Simulation summary

Task: estimate the MS2 result for B2 CsBr.
Answer: V/N 40 Å3/atom

Q: What does vdW-DF3-opt2 give for YNiC2 in Amm2, #38?
A: The V/N is 12 Å3/atom.

Q: What does RPBE give for Ba3GeS5 in Pnma, #62?
A: The V/N is 30 Å3/atom.
In the lab, Ba3GeS5 (Pnma) shows a volume of 27.49 Å³/atom (296 K, diffraction).

Task: estimate the HSE06 result for HoFeO3 in Pnma, #62 (on the r2SCAN structure) (remark: on the structure from r²SCAN).
Answer: high-frequency relative permittivity 4.97

Task: estimate the RPBE result for copper metaborate CuB2O4.
Answer: lattice parameter a 11.693 Å and c 5.749 Å
In experiments on it, a = 11.497, c = 5.629 Å (single crystal, 298 K, single-crystal X-ray diffraction).

Q: What does vdW-DF3-opt2 give for CsBa2SnS4Cl in P21/c?
A: The ΔH_f is -1.7 eV per atom.

Task: estimate the PBE+D3 result for C15 LuFe2 in Fd-3m.
Answer: lattice parameter a 7.055 Å
As measured, it has a = 7.217 Å.

Q: What does r²SCAN give for GdPt in Pnma, #62?
A: The V/N is 23 Å3/atom.
In the lab, it shows a volume of 22.25 Å³/atom (diffraction).

Q: What does BEEF-vdW give for AuSe in C2/m?
A: The computed electronic band gap is 0.2 eV.
Experiment gives it a band gap of 0.7 eV (β, bulk).

Q: What does revPBE give for D023 ZrAl3 in I4/mmm, #139?
A: The ΔH_f is -0.5 eV per atom.
In the lab, ZrAl3 (I4/mmm) shows a formation enthalpy of -206.4 kJ/mol (D023 tetragonal (tI16), 298 K, solution calorimetry in liquid Al).

Task: estimate the optB88-vdW result for α-Na2B4O7 in P-1.
Answer: V/N 11 Å3/atom
Measurements on Na2B4O7 (P-1) find a volume of 11.34 Å³/atom (298 K, diffraction).

Task: estimate the GLLB-SC result for BaCuSeF in P4/nmm (on the r2SCAN structure).
Answer: computed electronic band gap 2.9 eV
In experiments on it, the band gap is 3.0 eV (optical measurement).

Q: What does r²SCAN0 give for Cu4O3 in I41/amd, #141 (remark: in its own antiferromagnetic order)?
A: The magnetic moment is 0.0 μB/atom.

Task: estimate the r²SCAN0 result for chalcopyrite CdGeAs2 in I-42d, #122.
Answer: single-crystal elastic constant C33 90.9 GPa, single-crystal elastic constant C44 47.7 GPa and single-crystal elastic constant C66 44.5 GPa
Measurements on CdGeAs2 (I-42d) find a C33 of 83.4 GPa (tetragonal, single crystal, 298 K), a C44 of 42.1 GPa (chalcopyrite, single crystal, 290 K, ultrasonic wave velocity) and a C66 of 40.8 GPa (tetragonal, single crystal, 298 K).

Q: What does r²SCAN+D4 give for BaTiSi3O9 in P-6c2, #188?
A: The ΔH_f is -3.2 eV per atom.

Task: estimate the r²SCAN+rVV10 result for NaCl-type PrAs.
Answer: lattice parameter a 6.068 Å
In the lab, it shows a = 6.009 Å (NaCl type).

Q: What does r²SCAN give for CaCl2-type CaBr2 in Pnnm, #58?
A: The ΔH_f is -2.3 eV per atom.
Measurements on it find a formation enthalpy of -682.8 kJ/mol.

Q: What does r²SCANh give for PrB6 in Pm-3m, #221 (remark: 4f levels left out)?
A: The computed electronic band gap is 0.0 eV.

Task: estimate the PBEsol result for orthoferrite YbFeO3.
Answer: ΔH_f -2.3 eV per atom

Q: What does HSEsol give for α-InCl in P213?
A: The V/N is 28 Å3/atom.
As measured, InCl (P213) has a volume of 29.56 Å³/atom (diffraction).

Q: What does AM05 give for YbVO4 in I41/amd (remark: without LO-TO splitting)?
A: The highest optical phonon frequency at Γ is 888 1/cm.
In experiments on YbVO4 (I41/amd), the highest zone-centre phonon is 901 cm⁻¹ (Raman).

Q: What does r²SCAN give for rhombohedral BiFeO3 in R3c?
A: The lattice parameter a is 5.578 Å and the c is 13.867 Å.
In the lab, it shows a = 5.58, c = 13.867 Å (rhombohedrally distorted perovskite, bulk, hexagonal axes).

Task: estimate the PBE result for columbite-type CaNb2O6.
Answer: high-frequency relative permittivity 4.63

Task: estimate the r²SCAN result for half-Heusler LiZnP.
Answer: cohesive energy E_coh 2.80 eV per atom